r2SCAN predicts that HoMgSn in I4/mmm has a plasma energy in r2SCAN of 3.22 eV, a resistivity at 300 K of a square wire 8 nm wide in r2SCAN of 42.0 μΩ cm, a phonon-limited resistivity at 77 K by Ziman's formula in r2SCAN of 4.30 μΩ cm, a rise of the phonon-limited resistivity with temperature at 300 K of 0.354 % per K, a Drude lifetime of the electrons at 300 K in r2SCAN of 19.3 fs and a ratio of the highest to the lowest resistivity by direction in r2SCAN of 2.42.
r2SCAN+rVV10 gives tetragonal InRbH₄ in I4₁/a an energy of formation of -0.1 eV/atom.
r2SCAN, for the best-conducting or the mean polarisation predicts that Y3Sc6Tl2PbC3 in P4/mmm (wavelength: 633, thickness: 10) (remark: above a zero of ε1 at 0.36 eV that is too damped to count) has an energy of the lowest plasmon for the best-conducting or the mean polarisation of 13.68 eV.
r2SCAN predicts that orthorhombic SnTiSb in Fddd has a density of 7.32 g/cm³, an energy above competing phases of 49 meV/atom, a cohesive energy of 3.83 eV/atom and a states at Fermi level of 0.52 per eV per atom.
r2SCAN predicts that orthorhombic ordered Sr₀.₅Ca₀.₅CuO₂ in Amm2 has a spin polarisation of the current, negative for the minority spin of 0.0 %, a lowest plasma frequency of any direction of 0.19 eV, a highest plasma frequency of any direction of 5.54 eV, a resistivity times mean free path of 26.6 10⁻¹⁶ Ω m², a resistivity times mean free path, along the best axis of 8.9 10⁻¹⁶ Ω m² and a root-mean-square Fermi velocity of 5.55 10⁵ m/s.
r2SCAN gives rhombohedral CuRuLa₂H₂ in R3m a root-mean-square Fermi velocity of 3.71 10⁵ m/s and a ratio of the middle to the lowest plasma frequency of 1.0.
r2SCAN gives LuSi2 in Cmcm an energy of formation of -0.5 eV/atom.
LDA gives cubic Co₂LiGe in Fm3̄m (compare: mixture) a volume in LDA of 10.18 Å³ per atom and a formation energy in LDA of -0.316 eV per atom. As measured, it has a volume of 11.41 Å³/atom (diffraction).
r2SCAN predicts that rhombohedral Th₃CsS₄ in R3̄m has a volume of 27 Å³/atom.
derived from perturbation theory for the dielectric response (r2SCAN) gives wolframite-type NbScO₄ in P2/c a largest principal refractive index of 2.29 and a largest principal Born charge of Sc of 5.15 e.
HSE06 with spin-orbit coupling predicts that rhombohedral K₃P₁₁ in R32 has a calculated band gap of 2.6 eV.
r2SCAN+rVV10 predicts that rhombohedral Al₂MgTe₄ in R3̄m has a density of 4.51 g/cm³, an energy above competing phases of 33 meV/atom and a cohesive energy of 3.42 eV/atom.
r2SCAN gives chalcopyrite BeSiAs2 in I-42d a density of 4.10 g/cm³, an energy above competing phases of -118 meV/atom and a cohesive energy of 3.85 eV/atom.
HSE06 predicts that CsHS in P4/nmm has a calculated band gap of 4.0 eV.
HSE06 gives CsN3 in C2/m a calculated least direct gap of 5.60 eV.
r2SCAN with the coupling to phonons predicts that orthorhombic Sn₆As₂P₃S in Cmmm has a Sommerfeld coefficient γ in r2SCAN of 18.15 mJ/(mol K²).
r2SCAN+rVV10 with independent particles and G0W0's gap, at 157 nm predicts that monoclinic HBO₂ in P2₁ (gap: G0W0, wavelength: 157, thickness: 500) has a refractive index at 157 nm, if that lies below the direct gap of 1.70 and a birefringence at 157 nm, if that lies below the direct gap of 0.088.
r2SCAN gives Ba2Sr2As2O in I4/mmm an electronic permittivity of 7.17, a lowest optical vibration at Γ of 61 cm⁻¹, a highest vibration at Γ, with the longitudinal shift of 353 cm⁻¹ and a mean frequency of the polar vibrations of 81 cm⁻¹.
r2SCAN+U predicts that monoclinic AlCoLi₂O₄ in C2/m has a net moment of 0.0 μB/atom.
G0W0 with spin-orbit coupling predicts that tetragonal Ga₂MgTe₄ in I4̄ has a calculated band gap of 2.3 eV.
r2SCAN gives rhombohedral SrAl₂O₇B₂ in R32 a static permittivity of 5.
Boltzmann equation in r2SCAN predicts that cubic PtPrSb in F4̄3m (temperature: 300) has a mean lattice thermal conductivity in r2SCAN at 300 K of 2.07 W/(m K), a lattice thermal conductivity in its worst direction at 300 K by the Boltzmann equation in r2SCAN of 2.07 W/(m K), a ratio of the best direction's lattice thermal conductivity to the worst's at 300 K by the Boltzmann equation in r2SCAN of 1.00, a mean width of the phonons, as a share of their frequency, at 300 K by the Boltzmann equation in r2SCAN of 3.7 % and a share of the lattice thermal conductivity that is tunnelling between modes at 300 K by the Boltzmann equation in r2SCAN of 3 %.
r2SCAN predicts that tetragonal ordered Mg₀.₅Zn₀.₅O in I4₁/amd has a net moment of 0.0 μB/atom.
r2SCAN predicts that half-Heusler RuTiSb has a net moment of 0.3 μB/atom.
r2SCAN gives orthorhombic TaAlO₄ in Pbcn (temperature: 300) a lattice thermal conductivity in its best direction at 300 K by the Boltzmann equation in r2SCAN of 13.71 W/(m K), a mean lattice thermal conductivity with one isotope of each element at 300 K by the Boltzmann equation in r2SCAN of 11.16 W/(m K), a share of the heat-carrying phonons' scattering that is by four-phonon collisions at 300 K by the Boltzmann equation in r2SCAN of 4 % and a free path beyond which half of the heat is carried at 300 K by the Boltzmann equation in r2SCAN of 44.0 nm.
r2SCAN gives monoclinic InBi₂Te₄I in C2/m a density of 6.79 g/cm³, an energy above competing phases of 51 meV/atom and a cohesive energy of 2.49 eV/atom.
PBE gives trigonal IrLu₂H₃I₂ in P3m1 an energy of formation of -0.8 eV/atom.
G0W0 with spin-orbit coupling predicts that inverse perovskite BaLiH₃ has a calculated band gap of 4.3 eV.
PBE gives tetragonal YC₂ in I4/mmm an energy of formation of -0.2 eV/atom. When YC2 (I4/mmm) is measured, the formation enthalpy is -26 kcal/mol, or -0.376 eV/atom (298.15 K).
r2SCAN gives tetragonal AcTe₃S in P4/nmm (wavelength: 633, thickness: 10) a least plasma energy over polarisations of 0.15 eV, a reflectance at 633 nm of 62 %, a plasmonic quality −ε1/ε2 at 633 nm of 1.37, a lightness L* of 82, a redness a* of -2 and a yellowness b* of 6.
r2SCAN predicts that TiGeO4 in I-4m2 (remark: without LO-TO splitting) has a top optical phonon of 753 cm-1.
r2SCAN+rVV10 predicts that MnP-type VAs (spin polarisation off) has a calculated band gap of 0.0 eV. In the lab, VAs (Pnma) shows a band gap of 0 eV (metallic, no gap).